Simulation summary

Q: What does r²SCAN give for Ga$_3$CaBa$_3$ (P6$_3$/mmc)?
A: The majority-minus-minority spin polarisation of the current is 0.00 %, the smallest unscreened plasma frequency for any polarisation direction is 1.66 eV, the largest principal value of the plasma frequency tensor is 1.89 eV, the resistivity–MFP product is 42.1 10⁻¹⁶ Ω m², the ρ$_{0λ}$ along the optimal transport axis is 38.4 10⁻¹⁶ Ω m² and the worst-axis ρλ product is 52.2 10⁻¹⁶ Ω m².

Task: estimate the r2SCAN with the gap of HSE06, with independent particles result for CaB$_2$C$_2$ (I4/mcm).
Answer: imaginary part of the film's refractive index at 248 nm 0.77 and optical constant n of the film at a wavelength of 248 nm 1.89

Task: estimate the r2SCAN with the coupling to phonons result for Zr$_8$N$_5$ (R$\bar{3}$m).
Answer: Sommerfeld constant from r2SCAN with any spin-orbit coupling correction included 27.72 mJ/(mol K²)

Task: estimate the Boltzmann equation in r2SCAN result for ZnBaOTe (P6$_3$mc).
Answer: fractional contribution of intermode tunnelling to κ$_{ph}$ at room temperature from the phonon Boltzmann equation in r2SCAN 1.30 %, lattice thermal conductivity anisotropy κ$_{max}$/κ$_{min}$ at room temperature (r2SCAN) 2.38, lattice thermal conductivity along the least conductive direction at room temperature (r2SCAN) 2.25 W/(m K), mean relative phonon linewidth at room temperature (r2SCAN) 2.0 % and BTE-calculated mean phonon thermal conductivity κ$_{ph}$ at room temperature using the r²SCAN functional 4.32 W/(m K)

Q: What does r²SCAN give for the SnMgSr (112) surface (Pnma)?
A: The work function φ is 3.4 eV.

Task: estimate the r²SCAN result for In$_9$Ir$_4$La$_{11}$ (Cmmm).
Answer: ρ 8.25 g/cm^3, energy above the convex hull of competing phases -22 meV atom⁻¹, cohesive energy per atom 4.64 eV atom⁻¹ and density of states at the Fermi level 0.67 per eV per atom

Q: What does Boltzmann equation in r2SCAN+rVV10 give for Sn$_3$Sr$_{14}$As$_{12}$ (R3)?
A: The fractional contribution of intermode tunnelling to κ$_{ph}$ at room temperature from the phonon Boltzmann equation in r2SCAN is 23.46 %, the ratio of the largest to the smallest principal lattice thermal conductivity at room temperature in r2SCAN with van der Waals interactions is 1.06, the κ$_{lat}$ along the lowest-conductivity axis (T = 300 K, r2SCAN+rVV10) is 0.96 W/(m K), the r2SCAN+vdW average phonon linewidth-to-frequency ratio at room temperature is 1.9 % and the BTE-calculated mean phonon thermal conductivity κ$_{ph}$ at room temperature using the r²SCAN functional is 1.00 W/(m K).

Task: estimate the Meep, on r2SCAN with the gap of HSE06 result for Hf3SiO8 (I-42m).
Answer: WGP ER (λ = 193 nm) 0.6 dB and wire-grid transmission for the passed polarisation at 193 nm 93 %

Task: estimate the r2SCAN+U result for Pb2Cu(PO4)2 (P-1).
Answer: modulus of elasticity in shear 18 GPa and Young's modulus of elasticity 48 GPa

Q: What does r2SCAN+U give for W$_{10}$O$_{29}$ (P2/m)?
A: The formation enthalpy is -2.2 eV atom⁻¹.
In experiments on it, the formation enthalpy is -16200 kJ/mol for W20O58 (monoclinic).

Task: estimate the r2SCAN+D4 result for Si$_2$Se (Cmcm).
Answer: fractional four-phonon contribution to the inverse lifetime of heat-carrying phonons at room temperature from Boltzmann transport theory at the r2SCAN level 12.0 % and Λ at κ$_{cum}$/κ$_L$ = 0.5 (r2SCAN phonon BTE, 300 K) 53.1 nm

Task: estimate the r2SCAN+U result for VGaO$_3$ (R$\bar{3}$).
Answer: maximum magnetic moment on an individual atom 1.50 μB, J$_s$ 0.00 T and energy gain of the FM state over the most stable alternative spin configuration -18 meV per magnetic atom

Q: What does HSE06 give for thortveitite (Sc$_2$Si$_2$O$_7$)?
A: The aa component of the lattice thermal conductivity tensor at room temperature (phonon Boltzmann equation, DFT-HSE06) is 10.34 W/(m K), the HSE06 phonon thermal conductivity in the b direction at room temperature from Boltzmann transport theory is 9.71 W/(m K), the lattice thermal conductivity along the c axis at room temperature (BTE, HSE06) is 11.47 W/(m K), the thermal-conductivity-weighted median phonon mean free path at room temperature from HSE06 BTE calculations is 48.6 nm, the HSE06-BTE average κ$_{lat}$ at room temperature with no isotope scattering is 10.53 W/(m K) and the 4-phonon scattering normalised by total scattering for heat-transporting modes at room temperature (phonon Boltzmann equation, HSE06 hybrid DFT) is 12.5 %.
Experiment gives it a thermal conductivity of 9.3 W/(m K) (polycrystal, 295 K, steady-state thermoreflectance).

Q: What does the Bethe-Salpeter equation (on r2SCAN's bands) give for ZnTa2O6 (Imm2)?
A: The S$_1$ exciton binding energy (BSE) is 0.415 eV, the singlet–triplet exchange splitting of the lowest exciton is 8.1 meV, the f$_{osc}$ (first bright exciton, optimal polarization) is 0.5 per nm³, the total oscillator strength f$_{tot}$ of the first bright exciton is 0.18 per nm³, the offset above S$_1$ of the lowest singlet exciton that is not optically dark is 0.000 meV and the energy of the first bright exciton relative to the lowest singlet exciton is 230 meV.

Task: estimate the r2SCAN+rVV10 result for the SnO (111) surface (Cmcm) (remark: perhaps lowered by a distortion).
Answer: surface energy per unit area 0.2 J/m^2

Task: estimate the perturbation theory (r2SCAN) result for Mg2HgZn2Se5 (I-4m2).
Answer: electronic contribution to the dielectric constant as entered in AMSET 6.0